Computed values

Crystal & Space group & System & experiment & Method & Remark & Average electron effective mass [m_e] \\
\hline
rhombohedral Fr₃K₂AgSbP & R3m & - & - & r2SCAN & - & 0.18 \\
rhombohedral Cs₂Rb₂KCuSb₂ & R3̄m & - & - & HSE06 & - & 0.20 \\
Ruddlesden–Popper K₂SrTa₂O₇ & - & uniaxial strain ∥ [110]: -3%, transverse dimensions constant & - & HSE06 & - & 0.43 \\
C10H14O4Ni & P-1 & - & - & LDA & doubtful & 6.55 \\
orthorhombic magnesium beryllium nickel oxide (Mg₅BeNiO₈) & Immm & - & - & HSE06 & - & 0.90 \\
TiO₂(B) & - & uniaxial strain ∥ [100]: +1%, transverse dimensions constant & unstrained TiO2 (anatase, I41/amd): electron mass = 1 m_e (single crystal) & PBEsol & - & 2.04 \\
rhombohedral ordered In₀.₅Ga₀.₅P & R3m & - & In0.5Ga0.5P (alloy, F-43m): electron mass = 0.092 m_e (film, optically detected cyclotron resonance) & PBEsol & - & 0.07 \\
orthorhombic ordered Cu₂Cd₀.₅Hg₀.₅Cl₄ & Amm2 & - & - & LDA & - & 0.25 \\
SrO2 & C2/c & +0.75% shear strain between [010] and [001] & - & M06-SX & doubtful: the differences between the cells may be largely numerical noise or rounding & 0.89 \\
triclinic C₂H₁₈ZnN₂O₁₂S₂ & P1̄ & pressurized to 1 GPa & - & rVV10 & - & 0.75 \\
PbGeO3 & Pmmn & - & - & r2SCAN+rVV10 & - & 0.43 \\
trigonal S & P3₂21 & - & - & rev-vdW-DF2 & doubtful: it relaxed to a cell whose proportions differ from the given one's by over 8% & 0.59 \\